We ran r2SCAN meta-GGA on SrMn$_2$Sb$_2$ in I4/mmm (P = 0.5 GPa) and found that its largest spin moment on one atom is 4.207 μB.

When B1 MgO ((110)-plane biaxial strain: +1.2%) is calculated with DFT-LDA, the energy relative to the unstrained cell is 2.998 meV/atom and the mean in-plane stress, positive in tension is 4.768 GPa.

When ZrZn2Sb in I-4m2 is calculated with M06-SX, the density of states within about 0.2 eV of the Fermi level is 0.251 states/eV per atom and the mean Fermi velocity is 7.017 10⁵ m/s.

We ran DFT (PBEsol) on Ca$_2$CdNi$_2$ in Immm (remark: without LO-TO splitting) and found that its top optical phonon is 215 cm⁻¹.

We ran DFT-LDA on cubic CaSiO3 perovskite in Pm-3m and found that its lowest optical phonon at the zone centre (negative if imaginary) is 225.3 cm⁻¹, its mean electronic relative permittivity is 3.818, its long-wavelength refractive index (mean over directions) is 1.954 and its birefringence (extraordinary less ordinary index) is 0.000. Experiment gives CaSiO3 (wollastonite, P-1) a refractive index of 1.61 (average index) and a size of the birefringence of 0.014 (at 589 nm, gamma minus alpha).

When triclinic Na2LiInBrCl5 in P1, triclinic is calculated with r2SCAN meta-GGA, the volume is 25.8 Å³ per atom.

We ran DFT (PBEsol) on Tl2PdO2 in Cmc21 (remark: without LO-TO splitting) and found that its top optical phonon is 505 cm⁻¹.

We ran r2SCAN meta-GGA on Pb$_2$BiNbO$_6$ in C2/m and found that its hole mass (harmonic mean over directions) is 0.492 m_e.

When NbSi$_2$C$_3$ in Imm2 is calculated with DFT (PBEsol), the elastic Debye temperature is 645.9 K.

When Pt$_3$AuInSn in P3m1 is calculated with SevenNet-l3i5 (machine-learned potential), the elastic constant C11 is 165.0 GPa, the elastic constant C12 is 161.3 GPa, the elastic constant C13 is 133.4 GPa, the elastic constant C33 is 207.3 GPa and the elastic constant C44 is 3.88 GPa.

We ran evGW0@r2SCAN on CaSnO3 in Imma and found that its calculated band gap is 4.64 eV. When CaSnO3 (Pnma) is measured, the band gap is 4.4 eV (powder, diffuse reflectance).

We ran HSE06 hybrid DFT on Ta$_2$NbAu in P4/mmm and found that its volume is 17.7 Å³ per atom.

We ran DFT (PBEsol) on Ba$_3$Sr$_3$O$_2$Se$_4$ in C2 and found that its lowest optical phonon at the zone centre (negative if imaginary) is -107.1 cm⁻¹, its mean electronic relative permittivity is 5.391 and its long-wavelength refractive index (mean over directions) is 2.322.

We ran r2SCAN meta-GGA on BaP$_4$ in P2$_1$/c and found that its volume is 27.8 Å³ per atom.

When Si$_2$TiS$_3$Se$_3$ in P3m1 is calculated with MACE-MPA-0 (machine-learned potential) (remark: doubtful: it includes the strain energy of another functional's geometry), the energy of formation is -0.64 eV per atom.

When Ga$_3$AlAs$_4$ in Amm2 is calculated with HSE06 hybrid DFT, the calculated band gap is 1.62 eV. Measurements on Ga0.75Al0.25As (alloy, F-43m) find a band gap of 1.81 eV (film, 300 K, direct, reflectivity).

We ran DD-PBE0 on NaGaIn2I6 in R-3 and found that its calculated band gap is 1.55 eV.

When MnInSn in I4mm is calculated with r2SCAN+SOC, the net moment is 1.26 μB per atom.

We ran DFT (PBEsol) on BaVN2 in P4/nmm (remark: without LO-TO splitting) and found that its top optical phonon is 756 cm⁻¹.

When Ca$_4$Cu in Pm$\bar{3}$m is calculated with MACE-MPA-0 (machine-learned potential), the volume is 37.1 Å³ per atom.

When AgAuS in P2$_1$/m ((100)-plane biaxial strain: -1%) is calculated with rVV10, the volume is 23.1 Å³ per atom.

When Ba$_2$GaVO$_6$ in Fm$\bar{3}$m is calculated with DFT (PBEsol), the energy of formation is -2.62 eV per atom.

We ran DFT (PBEsol) on FeRhPt$_4$ in Amm2 (using the FeRhNi$_4$ cell parameters) and found that its density of states within about 0.2 eV of the Fermi level is 1.019 states/eV per atom, its spin polarisation near the Fermi level is 26.62 % and its largest spin moment on one atom is 2.468 μB.

When NaLiSrSiO4 in I-4 is calculated with DFT (PBEsol), the mean electron mass is 0.44 electron masses.